Computed values

Calculations on hexagonal close-packed yttrium with RPBE yield a N(E) within ~0.2 eV of EF of 2.006 states/eV per atom, a mean magnitude of the group velocity on the Fermi surface of 2.687 10⁵ m/s, an intraband plasma frequency ωp (isotropic average) of 3.799 eV, a ħω_p,ab of 3.170 eV, a c-axis Drude plasma frequency of 4.817 eV and a direction-averaged ρλ of 10.78 10⁻¹⁶ Ω m².
Calculations on trigonal TiRuCN (space group P3m1) with r²SCAN yield a N(E) within ~0.2 eV of EF of 0.450 states/eV per atom, a mean magnitude of the group velocity on the Fermi surface of 3.281 10⁵ m/s, an intraband plasma frequency ωp (isotropic average) of 3.809 eV, a ħω_p,ab of 4.577 eV, a c-axis Drude plasma frequency of 1.271 eV and a direction-averaged ρλ of 13.34 10⁻¹⁶ Ω m².
With revPBE, we obtain for hcp elemental silver (space group P6_3/mmc) (uniaxial [1-100] strain of +3%) a N(E) within ~0.2 eV of EF of 0.288 states/eV per atom, a mean magnitude of the group velocity on the Fermi surface of 13.40 10⁵ m/s, an intraband plasma frequency ωp (isotropic average) of 8.900 eV, a direction-averaged ρλ of 8.716 10⁻¹⁶ Ω m² and a tension-positive uniaxial stress of 2.476 GPa. In experiments on unstrained Ag (Fm-3m), the plasma energy is 9 eV.
With LDA (VWN), we obtain for fluorite-type AuGa2 ((001)-plane biaxial strain: +3%, cell clamped out of plane) a N(E) within ~0.2 eV of EF of 0.333 states/eV per atom and a mean magnitude of the group velocity on the Fermi surface of 10.94 10⁵ m/s.
With r²SCAN, we obtain for cubic VZn3 (space group Pm-3m) (under 8 GPa pressure) a N(E) within ~0.2 eV of EF of 0.426 states/eV per atom and a mean magnitude of the group velocity on the Fermi surface of 4.086 10⁵ m/s.
Calculations on NaCl-type lanthanum monoselenide with LDA yield a N(E) within ~0.2 eV of EF of 0.589 states/eV per atom, a mean magnitude of the group velocity on the Fermi surface of 6.892 10⁵ m/s, an intraband plasma frequency ωp (isotropic average) of 5.595 eV and a direction-averaged ρλ of 11.59 10⁻¹⁶ Ω m².
Calculations on L12 Au3Pd with PBEsol (remark: doubtful) yield a N(E) within ~0.2 eV of EF of 0.349 states/eV per atom.
With PW91+SOC, we obtain for orthorhombic MoAg (space group Pmma) (lattice parameters set to MoIr values) a N(E) within ~0.2 eV of EF of 0.680 states/eV per atom and a mean magnitude of the group velocity on the Fermi surface of 4.622 10⁵ m/s.
With PBEsol, we obtain for bcc niobium metal ((001)-plane biaxial strain: +1.5%, cell clamped out of plane) a N(E) within ~0.2 eV of EF of 1.543 states/eV per atom, a mean magnitude of the group velocity on the Fermi surface of 5.504 10⁵ m/s, an intraband plasma frequency ωp (isotropic average) of 9.122 eV, a ħω_p,ab of 9.075 eV, a c-axis Drude plasma frequency of 9.216 eV and a direction-averaged ρλ of 3.928 10⁻¹⁶ Ω m². In the lab, unstrained Nb (Im-3m) shows a plasma energy of 7.91 eV (from infrared Drude fit, optical), a plasma energy of 7.21 eV (from infrared Drude fit, optical) and a product of resistivity and mean free path of 3.7 10⁻¹⁶ Ω m² (the empirical constant of Goodman and Kuhn).
Calculations on tetragonal RuIr (space group P4/mmm) with PBE yield a N(E) within ~0.2 eV of EF of 0.927 states/eV per atom and a mean magnitude of the group velocity on the Fermi surface of 6.861 10⁵ m/s.
Calculations on delta-Al3Ni2 with r²SCAN yield a N(E) within ~0.2 eV of EF of 0.234 states/eV per atom.
Calculations on hcp cadmium metal (uniaxial [0001] strain of +1.6%) with r²SCAN yield a N(E) within ~0.2 eV of EF of 0.205 states/eV per atom and a mean magnitude of the group velocity on the Fermi surface of 15.04 10⁵ m/s.
Calculations on L12 ScAl3 (space group Pm-3m) (+1.6% biaxial strain in the (111) plane) with PBEsol yield a N(E) within ~0.2 eV of EF of 0.343 states/eV per atom, a mean magnitude of the group velocity on the Fermi surface of 6.841 10⁵ m/s, an intraband plasma frequency ωp (isotropic average) of 5.711 eV, a ħω_p,ab of 5.707 eV, a c-axis Drude plasma frequency of 5.718 eV and a direction-averaged ρλ of 12.79 10⁻¹⁶ Ω m².
Calculations on α-elemental tin ((001) biaxial strain, ε = -0.5%) with PBE yield a N(E) within ~0.2 eV of EF of 0.058 states/eV per atom, a strain energy of 0.330 meV atom⁻¹ and a mean in-plane stress σ∥ (positive = tensile) of -0.312 GPa.
Calculations on cubic W (wolfram) (space group Im-3m) with PBEsol yield a N(E) within ~0.2 eV of EF of 0.463 states/eV per atom, a mean magnitude of the group velocity on the Fermi surface of 8.253 10⁵ m/s, an intraband plasma frequency ωp (isotropic average) of 7.821 eV and a direction-averaged ρλ of 7.885 10⁻¹⁶ Ω m². Experimentally, W (Im-3m) has a plasma energy of 7 eV (infrared surface-wave interferometry). Experimentally, W (Im-3m) has a product of resistivity and mean free path of 10.1 10⁻¹⁶ Ω m² (film, by Fuchs' model, Fuchs-Sondheimer fit of resistivity against thickness).
With PBEsol, we obtain for hexagonal LaGeSi (space group P6_3/mmc) (lattice parameters set to LaCuSi values) a N(E) within ~0.2 eV of EF of 0.720 states/eV per atom, an intraband plasma frequency ωp (isotropic average) of 6.110 eV, a ħω_p,ab of 6.534 eV, a c-axis Drude plasma frequency of 5.160 eV, a direction-averaged ρλ of 8.461 10⁻¹⁶ Ω m² and a (ρλ)_ab of 7.706 10⁻¹⁶ Ω m².